formula	symmetry	case	method	remark	result	measured
(11-20) rhombohedral CdSnSb2 surface	No. 160	9.4 Å thin film	PBE	-	ionisation energy 4.54 eV	-
monoclinic Sn3S2Se4	No. 8	2D form, 2L	PBE+D3(BJ)	-	avg. NN distance rNN 2.654 Å; thickness between the outermost atoms 9.216 Å; mean interlayer distance 5.973 Å	-
(10-10) alpha-tantalum hemicarbide surface	-	8.0 Å thin film	PBEsol	-	workfunction 3.78 eV	-
cubic NiAsSe	No. 198	neutral Ni vacancy, 24 atoms per supercell, pure elements as reference	PBE	-	formation energy 1.67 eV	-
wurtzite CuCl	P63mc	(10-10) surface, 6.6 Å film	PBEsol	doubtful: the cells may differ in a second way, such as a distortion that only some of them made, so their differences needn't come from the stated change	EA 3.66 eV	-
cubic Sr4Se3S	No. 221	-	LDA	-	calculated band gap 1.93 eV	-
hexagonal MnCo	No. 187	-	PBEsol	-	formation energy from the elements -0.03 eV per atom	-
o-silicon diphosphide	No. 55	2D form, 2L	HSE06@PBE	-	calculated direct gap Eg,dir 2.058 eV	bulk SiP2 (Pbam): optical gap = 1.89 eV (300 K, optical absorption)
(100) orthorhombic Ca2Pd2Ge surface	No. 43	7.4 Å thin film	PBEsol	-	electronic density of states near the Fermi level (within about 0.2 eV) 0.658 states/eV per atom	-
2H-tantalum disulfide	No. 194	2D form, 5L	SCAN	-	workfunction 6.15 eV	TaS2 (P63/mmc): work function = 5.6 eV
(11-20) rhombohedral zinc germanium nitride surface	No. 160	9.7 Å thin film	PBE	-	calculated band gap 0.29 eV	bulk ZnGeN2 (Pna21): band gap = 3.2 eV (powder, diffuse reflectance at room temperature)
tetragonal Ca2WMoO8	No. 82	-	r2SCAN	doubtful	electron effective mass m* 3.94 m0	-
Co3NiCu2	C2/m	-	LDA	-	calculated band gap 0.00 eV	-
rhombohedral HfTaCN	No. 160	neutral H at an interstitial site, 28 atoms per supercell, pure elements as reference	PET-OMAD-S (machine-learned potential)	-	formation energy 1.51 eV	-
Hf4CN3	Pm-3m	neutral Hf vacancy (next to 6 N), 32-atom cell	LDA (VWN)	-	electronic density of states near the Fermi level (within about 0.4 eV) 0.226 states/eV per atom	-
(100) pyrite palladium diselenide surface	-	12.4 Å thin film	PBE	-	workfunction 4.86 eV	PdSe2 (puckered pentagonal layered, Pbca): work function = 4.88 eV (film, 20 layers, Kelvin probe force microscopy)
rhombohedral AsSbI6	No. 146	2D form, 1L nanosheet	r2SCAN+rVV10	-	EA 3.93 eV	-
hexagonal In2SeS	No. 186	-	PBE+D3(BJ)	-	electron effective mass m* 0.11 m0	-
(11-20) hexagonal NiFe surface	No. 187	6.2 Å thin film	r2SCAN+rVV10	-	electronic density of states near the Fermi level (within about 0.2 eV) 0.661 states/eV per atom; spin polarization near the Fermi level -59.59 %; largest atomic spin magnetic moment 3.167 μ_B	-
RuFe	-	slab cut parallel to the (110) plane, ~8 Å thick, outermost Ru replaced by Rh	PBE+rVV10L	-	net magnetic moment μ 1.80 μB/atom	-
trigonal GeSi3	No. 156	neutral Si vacancy (site 6 of 12), 48-atom supercell	PBE	doubtful	total magnetization of the cell 0.032 μ_B	-
Ba2Ag2CS	P-6m2	(11-20) surface, 6.4 Å film	LDA	-	workfunction 3.35 eV	-
Ga4P3As	Amm2	neutral Ga vacancy (next to 4 P), 32-atom cell	PBEsol0	doubtful	calculated largest spacing between adjacent energy levels near the Fermi level 1.440 eV; total magnetization of the cell 1 μ_B	GaP0.75As0.25 (alloy, F-43m): band gap = 2.12 eV (300 K, indirect, single-crystal epitaxial film, optical measurement)
monoclinic Nb3CoNi7	No. 8	-	r2SCAN	-	electronic density of states near the Fermi level (within about 0.4 eV) 0.620 states/eV per atom	-
rock-salt ScSb	Fm-3m	(001) surface, 5.9 Å film	RPBE	doubtful	electronic density of states near the Fermi level (within about 0.2 eV) 0.132 states/eV per atom	-
tetragonal RhCuAl4	No. 97	Cd incorporated on the Al sublattice, substitution level 1/16	PBEsol	-	electronic density of states near the Fermi level (within about 0.4 eV) 0.422 states/eV per atom	-
(0001) hcp lead surface	-	11.7 Å thin film	WC	-	surface energy per unit area 0.39 J/m^2	Pb (Fm-3m): mean surface energy = 0.56 J/m² (generally measured just below melting point)
Cd2InVAs4	I-4	Tl substituting for Cd (site 2 of 2), 1 in 8	PBE	-	energy of substitution 0.23 eV	-
monoclinic Hf2ZrC2N	No. 10	-	PBE	doubtful: it includes the strain energy of another functional's geometry	formation energy from the elements -1.28 eV per atom	-
orthorhombic Li2Sr2CTe	No. 31	neutral interstitial Te, 24 atoms per supercell, pure elements as reference	PBE+D4	doubtful: it includes the strain energy of another functional's geometry	formation energy -0.37 eV	-
monoclinic GaAl3B2AsP5	No. 8	-	r2SCAN+rVV10	-	calculated band gap 0.97 eV	-
(100) orthorhombic Al2PAs surface	No. 31	7.9 Å thin film	PBEsol	-	surface energy per unit area 0.88 J/m^2	-